First-principles data

Formula; Space group; Case; Method; Atomic volume [Å^3/atom]; measured
ordered InP0.5As0.5; P3m1, No. 156; -; GFN1-xTB (tight binding); 27.2; -
ordered Sn0.4Ge0.6S0.2Se0.8; Cm, No. 8; (001)-plane biaxial strain: +0.5%; PET-OMat-S (machine-learned potential); 25.4; -
ordered Sn0.2Si0.3Ge0.5; R3m, No. 160; (11-20)-plane biaxial strain: -0.75%; PET-OMat-S (machine-learned potential); 24.7; -
Pt3PdSi2; Amm2, No. 38; (010)-plane biaxial strain: -1%; DFT-PBEsol; 14.2; -
Fe2PCl; P4mm, No. 99; [110] axis strained uniaxially by +2%; rev-vdW-DF2; 17.0; -
Cd3Hg3Zn2Se8; Cmm2; +2.4% biaxial strain in the (001) plane; DFT-r2SCAN; 27.8; -
In5Cl9; R-3c, No. 167; -; PET-OMat-S (machine-learned potential); 31.9; volume 28.01 Å³/atom (diffraction)
Ba2ZrSnO6; P4/mmm; at 12 GPa; WC; 13.4; -
YTaO4; P-4m2; -; DFT-PBEsol; 11.2; YTaO4 (P2/c): volume 12.25 Å³/atom (diffraction)
Ge2Si3; R3m; +3% biaxial strain in the (0001) plane; DFT-PBEsol; 22.1; -
CdZnSSe; R3m; -1% biaxial strain in the (0001) plane; PBEsol+U; 22.8; -
ordered MgS0.25Se0.75; Cc, No. 9; -; MACE-MPA-0 (machine-learned potential); 26.2; -
KCuH2O2; Amm2, No. 38; 6 GPa; PET-OMat-S (machine-learned potential); 10.6; -
Nb6AsP5; Cm, No. 8; [001] axis strained uniaxially by +1%; DFT-PBE; 16.3; -
HfAlC2; R-3m, No. 166; -; SevenNet-0 (machine-learned potential); 11.1; -
LiBaGaF6; P312, No. 149; -; PET-MAD-S 1.6 (machine-learned potential); 14.5; -
TiSnSi2O8; Pmmm, No. 47; -; DFT-PBE; 9.9; -
Ba3ZrTi2O9; Pmm2, No. 25; -; PET-OMat-S (machine-learned potential); 14.1; -
NaY2CuS4; Cmcm, No. 63; [001] axis strained uniaxially by +1.5%; DFT-PBEsol; 21.0; -
half-Heusler zirconium nickel stannide; -; (001)-plane biaxial strain: +2%; DFT-PBEsol; 19.2; unstrained ZrNiSn (F-43m): volume 18.91 Å³/atom (diffraction)
V2Se5; P2/m, No. 10; 3 GPa; DFT-PBEsol; 23.4; -
LiCo2GaO4; C2/m; -; DFT-PBEsol; 9.4; -
SnSi11; P3m1, No. 156; -; DFT (LDA); 20.5; -
InBN2; Cm, No. 8; -; DFT-r2SCAN; 10.2; -